Simulation summary

crystal & space group & case & method & calculated bandgap [eV] & lab value \\
\hline
Ga4AsPSb2 & I-4 & +1.5% uniaxial strain along [100] & PBEsol+D3(BJ) & 0.29 & - \\
InSbF6 & C2/m & - & DD-RSH-CAM+SOC & 6.53 & - \\
RhCu$_{2}$In & I-4m2, tetragonal & - & HSE06 & 0.00 & - \\
LaAuCdGe2 & I-4m2 & - & HSE12 & 0.00 & - \\
CuGaI4 & I-4 & at 0.5 GPa & r2SCAN+SOC & 1.79 & - \\
BaRh$_{2}$GeAs & I4mm, tetragonal & -1.5% (001) biaxial strain & LDA & 0.00 & - \\
TlHCl & I4/mmm, tetragonal & - & DD-r2SCANH & 5.69 & - \\
Cu$_{2}$GeTe$_{3}$ & Imm2, orthorhombic & -0.75% uniaxial deformation along [001] & HSE06 & 0.00 & - \\
MgGa2GeN4 & I-4 & - & HSE06 & 3.30 & - \\
Mn$_{9}$Co$_{2}$Pt & P-3m1, trigonal & - & PBEsol & 0.00 & - \\
MnGaSn & I4mm, tetragonal & +1.5% (001) biaxial strain & LDA & 0.00 & - \\
Na$_{2}$AlGaS$_{3}$Te & P1, triclinic & - & LDA & 2.72 & - \\
Mg$_{2}$CdZn$_{2}$Se$_{5}$ & R3m, rhombohedral & +1.5% (0001) biaxial strain & HSE06 & 2.19 & - \\
defect chalcopyrite CdIn$_{2}$Te$_{4}$ & - & P = 2 GPa & DD-r2SCANH & 1.89 & CdIn2Te4 (I-4) at ambient pressure: band gap = 1.15 eV (293 K, indirect, unpolarized, optical absorption) \\
BaAl & Cmcm, orthorhombic & - & PBEsol & 0.00 & - \\
Mg$_{3}$AgAl$_{3}$Ge$_{2}$ & P-62m, hexagonal & - & HSE06 & 0.00 & - \\
LaRh$_{2}$B$_{2}$P & I4/mmm, tetragonal & - & r2SCAN+D3(BJ)-ATM & 0.00 & - \\
InGaZnO$_{4}$ & R3m, rhombohedral & -1% uniaxial deformation along [0001] & r2SCAN+D4 & 1.83 & unstrained InGaZnO4 (R-3m): band gap = 3.27 eV (powder, optical gap) \\
Cs$_{2}$NaFeCl$_{6}$ double perovskite & Fm-3m, cubic & - & B1WC & 2.68 & band gap = 2.48 eV (cubic ordered double perovskite, single crystal, 90 K, optical absorption) \\
KS & Immm, orthorhombic & - & B1WC & 2.76 & - \\
ordered Ga$_{0.4}$Al$_{0.6}$N & R3m, rhombohedral & -2.4% (0001) biaxial strain & GW (G0W0@r2SCAN) & 4.24 & Ga0.4Al0.6N (alloy, wurtzite, P63mc): band gap = 4.72 eV (film, 295 K, optical transmission) \\
L12 MnPt3 & Pm-3m & +1% biaxial strain in the (111) plane & HSE06 & 0.00 & - \\
Li2HgBr4 & I-42m & at 0.5 GPa & r²SCAN & 2.85 & - \\
Co$_{4}$GaSn$_{3}$ & Pmmm, orthorhombic & - & AM05 & 0.00 & - \\
V$_{2}$CoC & R3m, rhombohedral & lattice parameters set to V$_{2}$IrC values & LDA & 0.00 & - \\
CrCdInF$_{6}$ & P312, trigonal & - & r²SCAN & 2.71 & - \\
Ag2CO3 & P21/m & +1.5% biaxial strain in the (010) plane, other dimensions held & HSE06 & 2.13 & unstrained Ag2CO3 (monoclinic, P21/m): band gap = 2.5 eV \\
CsK3NaH5 & Cm & - & HSE06 & 3.73 & - \\
NbTiGeSi3 & C2 & on the lattice of HfTiGeSi3 & HISS & 0.00 & - \\
Re$_{3}$Si$_{4}$ & I4/mmm, tetragonal & lattice parameters set to Mn$_{3}$Si$_{4}$ values & r²SCAN & 0.00 & - \\
YCuO$_{2}$ & C2/m, monoclinic & - & optB86b-vdW & 2.71 & YCuO2 (phase not stated): optical gap = 3.5 eV \\
cubic spinel CdIn$_{2}$O$_{4}$ & - & +0.5% uniaxial deformation along [001] & HSE06 & 2.53 & - \\